TaSn2 (Fddd): theory against experiment

Volume: calculated: DFT-PBE 22.74 Å³/atom; SevenNet-0 (machine-learned potential) 22.54 Å³/atom; PET-MAD-S 1.6 (machine-learned potential) 22.36 Å³/atom; DFT-HSE06 22.18 Å³/atom; DFT-r2SCAN 22.36 Å³/atom; r2SCAN+D3(BJ)-ATM 22.1 Å³/atom; DFT (LDA) 21.34 Å³/atom; PET-OMAD-S (machine-learned potential) 21.82 Å³/atom; OFR2 21.98 Å³/atom; DFT-PBEsol 21.85 Å³/atom | lab: 22.04 Å³/atom (diffraction)